First-principles data

Calculations on triclinic C14H18Br2At2N2 in P-1 with r²SCAN (remark: doubtful) yield a harmonic average of the effective mass of holes over crystal directions of 3.891 m₀.
With r2SCAN+D3(BJ), we obtain for tetragonal XeF2 (xenon difluoride) in I4/mmm (+1.5% strain along the [001] axis, no transverse cell relaxation) a harmonic average of the effective mass of holes over crystal directions of 1.559 m₀.
Calculations on rhombohedral PdGeF6 in R-3m with GGA-PBEsol (remark: doubtful) yield a harmonic average of the effective mass of holes over crystal directions of 2.885 m₀.
Calculations on C18H10S4 in P-1 (at 6 GPa) with SCC-DFTB+LJ (tight binding) (remark: doubtful) yield a harmonic average of the effective mass of holes over crystal directions of 1.442 m₀.
With EV93, we obtain for Mg3Zn3Se4Te2 in P3m1 a harmonic average of the effective mass of holes over crystal directions of 0.504 m₀.
With r²SCAN, we obtain for tetragonal CdHfN2 in I41/amd (in the unit cell of ZnHfN2) a harmonic average of the effective mass of holes over crystal directions of 0.551 m₀ and a median optical excitation energy of 6.101 eV.
Calculations on rhombohedral CdAl4Sb4S in R3m with r²SCAN yield a harmonic average of the effective mass of holes over crystal directions of 0.230 m₀.
With r2SCAN+D3(BJ)-ATM, we obtain for triclinic C10H5ClO3 in P-1 (P = 6 GPa) (remark: doubtful) a harmonic average of the effective mass of holes over crystal directions of 6.651 m₀.
With GFN1-xTB (tight binding), we obtain for hexagonal MoSe2 (molybdenum diselenide) in P-6m2 (P = 4 GPa) (remark: doubtful: it relaxed to a cell whose proportions differ from the given one's by over 8%) a harmonic average of the effective mass of holes over crystal directions of 0.797 m₀. As measured, MoSe2 (P63/mmc) has a hole mass of 0.6 m_e (monolayer, 80 K, micro-ARPES).
With r²SCAN, we obtain for trigonal K2SrPbSi2O7 in P3 (remark: doubtful) a harmonic average of the effective mass of holes over crystal directions of 6.390 m₀.
Calculations on double perovskite Cs2KBiBr6 with r²SCAN (remark: doubtful) yield a harmonic average of the effective mass of holes over crystal directions of 1.885 m₀.
Calculations on hexagonal WTe2 (tungsten ditelluride) in P-6m2 ((0001) in-plane biaxial strain of -1.5%) with r²SCAN yield a harmonic average of the effective mass of holes over crystal directions of 0.625 m₀.
With r2SCAN+rVV10, we obtain for BiFeO3 in P4mm (+3% uniaxial strain along [100]) (remark: doubtful) a harmonic average of the effective mass of holes over crystal directions of 2.561 m₀.
With TASK, we obtain for monoclinic K2TaNbO6 in Cm (uniaxial [001] strain of -1%) (remark: doubtful) a harmonic average of the effective mass of holes over crystal directions of 1.575 m₀.
Calculations on tetragonal CdBeTiSe4 in I-4 with GGA-PBEsol (remark: doubtful) yield a harmonic average of the effective mass of holes over crystal directions of 1.208 m₀.
Calculations on trigonal Ca3Cu2Hg2P4 in P-3m1 with BEEF-vdW (remark: doubtful: the gap is so narrow that the bands may be inverted) yield a harmonic average of the effective mass of holes over crystal directions of 0.120 m₀.
With optB88-vdW, we obtain for rhombohedral InF3 (indium fluoride) in R-3c a harmonic average of the effective mass of holes over crystal directions of 2.851 m₀.
Calculations on wurtzite-derived Mg2PN3 ((100) in-plane biaxial strain of -1.2%) with r²SCAN yield a harmonic average of the effective mass of holes over crystal directions of 1.140 m₀, a strain energy E_s of 3.137 meV per atom and an avg. in-plane stress (+ = tension) of -3.644 GPa.
Calculations on tetragonal Pb2SeS in P-4m2 with GGA-PBEsol (remark: doubtful: the gap is so narrow that the bands may be inverted) yield a harmonic average of the effective mass of holes over crystal directions of 0.558 m₀.
Calculations on AlAsSSe3 in P1 with HISS+SOC (remark: doubtful) yield a harmonic average of the effective mass of holes over crystal directions of 1.114 m₀.
With MGGAC, we obtain for trigonal HgInTeI in P3m1 a harmonic average of the effective mass of holes over crystal directions of 0.422 m₀.
With GGA-PBEsol, we obtain for trigonal K3BiAs6Se12 in P-3 (uniaxial [1-100] strain of -1%) (remark: doubtful) a harmonic average of the effective mass of holes over crystal directions of 1.318 m₀.
With MGGAC, we obtain for orthorhombic Si2H6O2S in Cmcm a harmonic average of the effective mass of holes over crystal directions of 2.137 m₀.
With BLYP, we obtain for hexagonal La2O3 in P-3m1 (+1% uniaxial strain along [11-20]) (remark: doubtful) a harmonic average of the effective mass of holes over crystal directions of 1.589 m₀.
Calculations on rhombohedral SrPtCl6 in R-3m with r2SCAN+rVV10 (remark: doubtful) yield a harmonic average of the effective mass of holes over crystal directions of 2.994 m₀.
Calculations on tetragonal K3InF6 in I4/m with PBEsol+D3(BJ) (remark: doubtful) yield a harmonic average of the effective mass of holes over crystal directions of 3.875 m₀.
Calculations on monoclinic Mn2SeTe in Cm with LDA (remark: doubtful) yield a harmonic average of the effective mass of holes over crystal directions of 0.933 m₀.
Calculations on monoclinic Ca2Si3O8 in C2/m with GGA-PBEsol yield a harmonic average of the effective mass of holes over crystal directions of 2.309 m₀.
With r²SCAN, we obtain for monoclinic Mg3Cd2Zn3O8 in Cm (P = 12 GPa) a harmonic average of the effective mass of holes over crystal directions of 1.125 m₀.
Calculations on triclinic C17H15NO4 in P1 ((001) in-plane biaxial strain of -2%) with rVV10 (remark: doubtful) yield a harmonic average of the effective mass of holes over crystal directions of 6.186 m₀.
With r²SCAN, we obtain for kyanite (Al2SiO5) in P-1 (-1.5% uniaxial strain along [010]) a harmonic average of the effective mass of holes over crystal directions of 2.248 m₀, a strain energy E_s of 2.399 meV per atom and a uniaxial stress σ (positive in tension) of -5.225 GPa.
With BEEF-vdW, we obtain for InSb3STe5 in Cm (remark: doubtful) a harmonic average of the effective mass of holes over crystal directions of 0.319 m₀.